| formula | symmetry | case | theory | remark | result | expt. |
|---|---|---|---|---|---|---|
| In2Ga2P3Sb | Cmm2 | - | r²SCAN | - | atomic volume 25.0 Å3/atom | - |
| ordered Hf0.5Ti1.5MoPt | I4mm, no. 107 | - | vdW-DF2 | - | atomic volume 17.5 Å3/atom | - |
| ordered Ga0.75Al0.25As0.5Sb0.5 | Pmm2, no. 25 | at the lattice parameters of Ga3AlP2Sb2 | HSE | without LO-TO splitting | highest optical phonon frequency at Γ 380 cm⁻¹ | - |
| beta-HfMo2O8 | C2/c, no. 15 | under biaxial strain of +2% in the (001) plane | r²SCAN | without LO-TO splitting | highest optical phonon frequency at Γ 1027 cm⁻¹ | - |
| strontium copper oxide (SrCu2O2) | I4_1/amd, no. 141 | - | PET-OMat-S (machine-learned potential) | - | atomic volume 15.0 Å3/atom | - |
| intermetallic AgCoZnGa | F-43m, no. 216 | - | MS-PBEl | - | density of states N(E) averaged over approximately E_F ± 0.2 eV 0.248 states/eV per atom; Fermi-surface average of v_F 9.002 10⁵ m/s; spin polarisation in the vicinity of the Fermi level -3.35 %; largest local magnetic moment (spin contribution) 1.586 μB | - |
| LaAg2GeSi | I4mm | - | HSE | - | formation energy -0.51 eV/atom | - |
| intermetallic MgRuIrGa | F-43m, no. 216 | - | GGA-PBEsol | - | atomic volume 13.9 Å3/atom | - |
| cesium silver rhodium hydride (Cs2AgRhH6) | P-3m1, no. 164 | - | r²SCAN | doubtful | CBM effective mass 1.33 m₀ | - |
| Ti2SnAsTe2 | P-4m2, no. 115 | - | SCAN+rVV10 | - | density of states N(E) averaged over approximately E_F ± 0.2 eV 0.414 states/eV per atom | - |
| CdZnSnO4 | Imma | - | PET-OMat-S (machine-learned potential) | - | atomic volume 13.4 Å3/atom | - |
| calcium magnesium sulfide (CaMgS2) | P4/mmm, no. 123 | - | DFT-LDA | - | CBM effective mass 0.33 m₀ | - |
| calcium copper selenide (CaCu2Se2) | P-3m1, no. 164 | - | r²SCAN | - | hole effective mass m_h* harmonically averaged over directions 0.331 m₀ | - |
| PNO | Cc, no. 9 | biaxially strained by +3% in the (001) plane, cell otherwise fixed | HSE | - | mean nearest-neighbor separation 1.565 Å; distance from nitrogen to the closest atom in its first coordination shell 1.551 Å; longest N–neighbour distance in the first coordination sphere 1.552 Å | - |
| ordered In0.5Al0.5N | Pmn2_1, no. 31 | uniaxial strain ε = +1.6% along [010] | PBEsol on HSE06 bands + spin-orbit coupling | - | electron mobility (directional average, 300 K) 624.4 cm2/V·s; electron mobility along the stress direction at 300 K 753.6 cm2/V·s; average electron mobility perpendicular to the stress at 300 K 559.8 cm2/V·s; Tr(μ_h)/3 at T = 300 K 38.06 cm2/V·s; μ_h along the stress axis at 300 K 6.996 cm2/V·s; average hole mobility perpendicular to the stress at 300 K 53.59 cm2/V·s | - |
| CdHgZn4S4Se2 | Cm, no. 8 | - | GGA-PBEsol | - | polycrystalline shear modulus in the Voigt-Reuss-Hill approximation 25.85 GPa; VRH Young's modulus 68.78 GPa; maximum phonon frequency at Γ (simulation cell) 313.3 cm⁻¹; alloy formation enthalpy from the Imm2 parent compounds HgZn2S2Se and CdZn2S2Se -0.252 meV atom⁻¹; Poisson's ratio from the Hill-averaged bulk and shear moduli 0.330; polycrystalline P-wave velocity 4.335 km/s | - |
| ordered ZrAgAl0.25Ga0.75 | Imm2, no. 44 | - | SevenNet-l3i5 (machine-learned potential) | - | atomic volume 18.7 Å3/atom | - |
| tantalum silicide (TaSi) | I4_1/amd, no. 141 | - | r²SCAN | - | ab-plane ρ × λ 8.043 10⁻¹⁶ Ω m²; ρλ figure of merit for c-axis transport 8.708 10⁻¹⁶ Ω m² | - |
| β-Co2P2O7 | - | - | GGA-PBEsol | - | atomic volume 10.6 Å3/atom | volume = 11.36 Å³/atom (298 K, diffraction) |
| ScFBrI | R3m | - | SevenNet-l3i5+D3(BJ) (machine-learned potential) | - | atomic volume 22.9 Å3/atom | - |
| calcium rhodium nickel germanide (Ca2RhNiGe2) | P-4m2, no. 115 | - | WC | - | density of states N(E) averaged over approximately E_F ± 0.2 eV 0.903 states/eV per atom | - |
| zinc oxide (ZnO) | P6_3mc, no. 186 | under biaxial strain of -0.5% in the (11-20) plane | GGA-PBEsol | - | calculated E_g^dir 0.613 eV | unstrained ZnO (hexagonal, P63mc): band gap = 3.3 eV |
| CdAlGaSe2Te2 | C2, no. 5 | - | MACE-MPA-0 (machine-learned potential) | - | atomic volume 30.4 Å3/atom | - |
| aluminum niobium oxide (AlNbO4) | Cmmm, no. 65 | - | MACE-MPA-0+D3(BJ) (machine-learned potential) | - | lowest ω_opt(Γ) (< 0 if imaginary) 50.28 cm⁻¹ | - |
| magnesium gallium sulfide (MgGa2S4) | P-42m, no. 111 | - | SOGGA | - | calculated bandgap 2.14 eV | - |
| ZrHfNbN3 | P3m1 | - | r2SCAN+SOC | - | density of states N(E) averaged over approximately E_F ± 0.2 eV 0.331 states/eV per atom | - |
| intermetallic Pd5AuCu2 | I4/mmm, no. 139 | - | EAM (force field) | - | K_0 170 GPa | - |
| SrB2O4 | Cccm, no. 66 | - | r²SCAN | - | lowest ω_opt(Γ) (< 0 if imaginary) 35.07 cm⁻¹; mean electronic dielectric constant ε_∞ 2.752; zero-frequency electronic refractive index (directional average) 1.659 | SrB2O4 (Pbcn): refractive index = 1.65 (powder, at 589 nm, middle principal value, grain immersion) |
| thallium tin iodide (TlSnI3) | R-3, no. 148 | - | rVV10 | - | mass density 5.157 g/cm3; mean nearest-neighbor separation 3.256 Å; cell parameter a 8.234 Å; mean first-shell distance ⟨R⟩ for the I site 3.216 Å | - |
| intermetallic AgLa2Y | P4/mmm, no. 123 | - | HSEsol | - | calculated bandgap 0.00 eV | - |
| ordered In0.25Al0.75P | Amm2, no. 38 | at a pressure of 6 GPa | r²SCAN | - | lowest ω_opt(Γ) (< 0 if imaginary) 62.72 cm⁻¹; orientation-averaged phonon thermal conductivity at 300 K 35.49 W m⁻¹ K⁻¹; directionally averaged lattice thermal conductivity at 300 K without isotope scattering 35.56 W m⁻¹ K⁻¹ | - |
| CdGaAsS | R3m, no. 160 | - | WC | - | CBM effective mass 0.04 m₀ | - |